Formula  Space group  System  Theory  Remark  Cell volume per atom [Å^3/atom]  expt.
In3GaSb4  Pmm2  -  MACE-MPA-0 (machine-learned potential)  -  34.4  -
V₈Rb₂O₁₇  C2/m  -  PBE+U  -  13.7  -
OsCa₂H₆  Fm3̄m  -  PBEsol  -  10.1  -
Pb₈HgAu  C222  -1.5% biaxial strain parallel to (010)  MACE-MPA-0 (machine-learned potential)  -  31.0  -
CaMg2Sb2  P-3m1  -  PBE  -  28.9  volume = 28.51 Å³/atom (diffraction)
TiZr2NbSi8  Pmm2  -  PBE  -  15.7  -
W2MoO9  P-3m1  +1.5% uniaxial strain along [0001]  SevenNet-l3i5 (machine-learned potential)  -  14.4  -
Co₂GdGe₂  I4/mmm  -  PBEsol  -  15.4  -
PbTiBa₂O₆  Fm3̄m  -1.2% biaxial strain parallel to (001)  PET-OMat-S (machine-learned potential)  -  14.4  -
Ge5Sn  I-4m2  -  vdW-DF-cx  -  25.8  -
AlGaIn₃Sb₅  P1  P1 configuration, 47% heteroatomic pairs  PBE  -  33.9  -
tetragonal scheelite NaO₄I  -  -3% biaxial strain parallel to (001)  PET-OMAD-S+D3(BJ) (machine-learned potential)  -  13.3  unstrained NaO4I (I41/a): volume = 14.18 Å³/atom (diffraction)
CoPtOSe  R3m  +1.5% strain applied along the [11̄00] axis  PBE  -  14.3  -
NiAs-type NiTe  P63/mmc  -  PET-OMat-S (machine-learned potential)  -  18.4  volume = 18.15 Å³/atom (diffraction)
Ge₇Si  Cmm2  +2% biaxial strain parallel to (001)  MS2  -  23.3  -
Ni₃GeSi₂  Pm  -1% strain applied along the [001] axis  PBEsol  -  11.8  -
LiNa₃BrCl₃  R3m  -  PBE  -  29.1  -
Mo6PbS8  R-3  -  GFN1-xTB (tight binding)  -  19.8  volume = 18.63 Å³/atom (diffraction)
NbTaC₂  C2/m  -1.6% strain applied along the [001] axis  r2SCAN  -  11.1  -
Sn (tin)  P6₃/mmc  +0.8% biaxial strain parallel to (112̄0)  GFN1-xTB (tight binding)  -  34.7  unstrained Sn (I41/amd): volume = 27.06 Å³/atom (298 K, diffraction)
wurtzite indium(III) arsenide  -  -  PET-MAD-S 1.6+D3(BJ) (machine-learned potential)  -  28.0  InAs (F-43m): volume = 27.79 Å³/atom (diffraction)
Ti₃GeO₈  Cm  -  rigid-ion Morse (force field)  doubtful: it relaxed to a cell whose proportions differ from the given one's by over 8%  11.9  -
AlCoNiTi  P4mm  -  MACE-MPA-0 (machine-learned potential)  -  12.6  -
CrP (chromium monophosphide)  P6₃/mmc  NiAs-type starting geometry  PBEsol  -  11.9  CrP (Pnma): volume = 12.47 Å³/atom (diffraction)
face-centered cubic platinum  -  -  PBEsol  -  15.1  volume = 15.08 Å³/atom (diffraction)
Ta₂ScLaO₈  Cm  -  PBEsol  -  13.3  -
rock-salt hafnium mononitride  -  -1.5% biaxial strain parallel to (001)  MACE-MPA-0 (machine-learned potential)  -  11.4  unstrained HfN (Fm-3m): volume = 11.53 Å³/atom (diffraction)
InScN₂  C2/m  +3% biaxial strain parallel to (001)  PBEsol  -  12.3  -
Ba₂MgTeO₆  Fm3̄m  -  LAK  -  13.7  -
In₂Na₂GeS₆  Cc  -0.8% strain applied along the [001] axis  PBEsol  -  25.1  unstrained In2Na2GeS6 (Cc): volume = 25.07 Å³/atom (293 K, diffraction)
Cd₃SSeTe  Imm2  -  Stillinger-Weber (force field)  -  28.6  -
elpasolite cesium sodium indium chloride  -  -  PET-OMat-S (machine-learned potential)  -  31.1  -